Computed values

According to PET-MAD-S 1.6 (machine-learned potential), InAlTeS5 (P1) (remark: doubtful: this method may have relaxed the cell to another structure than the given one) has a K0 of 14 GPa.
At the PET-OMat-S (machine-learned potential) level, KLi2SbSe2S2 (Fmm2) shows an atomic volume of 27 Å^3/atom.
At the DFT-r2SCAN level, Al2Ga3AsSb4 (Imm2) shows an E_form of -0.3 eV per atom.
According to AM05, HgCd4S2Se3 (R3m) has an E_form of -0.5 eV per atom.
According to SevenNet-l3i5 (machine-learned potential), Ca2Au2PSb (P3m1) (at 4 GPa) has a softest optical mode frequency at q = 0 (negative if unstable) of 59.55 cm-1.
At the DFT-PBEsol level, layered NbLiO2 (+1.6% biaxial strain in the (11-20) plane) shows an E_strained − E_unstrained of 4.735 meV/atom and an average in-plane stress (σxx + σyy)/2 (tensile > 0) of 5.399 GPa.
According to rVV10, ordered Al0.5Ga0.5Te (Cm) has an electron effective mass of 0.20 mₑ.
At the DFT-PBEsol level, Zn4OTe3 (P-43m) shows a softest optical mode frequency at q = 0 (negative if unstable) of 58.49 cm-1.
According to DFT-PBEsol, TaHf2C2N (I4mm) has a softest optical mode frequency at q = 0 (negative if unstable) of 130.5 cm-1, a ρab (phonon-limited, 300 K) of 14.62 μΩ cm, a phonon resistivity ρph parallel to c at T = 300 K of 24.79 μΩ cm, an electron-phonon coupling parameter of 0.542 and an electronic mean free path at T = 300 K of 6.509 nm.
At the DFT-PBEsol level, WHf3Ti2C3 (P3m1) shows a density of electronic states g(E) within roughly 0.2 eV on either side of the Fermi level of 0.766 states/eV per atom, a Voigt–Reuss–Hill shear modulus of 78.52 GPa, a Hill-averaged Young's modulus of 202.5 GPa, a C11 of 349.1 GPa, a C12 of 69.85 GPa and a C13 of 76.20 GPa.
At the rev-vdW-DF2 level, ordered Ba0.25Sr0.75Te (P4/mmm) (remark: without LO-TO splitting) shows a highest-frequency Γ mode without LO–TO splitting of 135 cm-1.
At the RS-DDH level, ordered Mg0.25Zn0.75O (Cmmm) (-2.4% uniaxial strain along [100]) shows a computed smallest valence-to-conduction band gap at the same k-point of 3.574 eV. Experiment gives Mg0.25Zn0.75O (alloy, wurtzite, P63mc) a band gap of 3.8 eV (film, 300 K, optical absorption).
According to DFT-PBEsol, Ga6InP7 (Imm2) (+1.6% biaxial strain in the (001) plane) has a distance from Ga to its farthest first-shell neighbor of 2.386 Å and a relative change in the (001) interplanar spacing of -1.497 %.
At the DFT-r2SCAN level, AgCu2 (Fd-3m) shows a resistivity ρ at 300 K of 4 μΩ cm.
According to DFT-r2SCAN, AgTiF6 (P-1) (+0.5% biaxial strain in the (001) plane) has a largest on-site spin moment of 0.648 μB.
According to optB86b-vdW, SnGeMo2O8 (Imm2) (remark: not the ground state) has a density of electronic states g(E) within roughly 0.4 eV on either side of the Fermi level of 0.287 states/eV per atom, an electron spin polarization in an energy window around EF of 24.68 % and a largest on-site spin moment of 1.713 μB.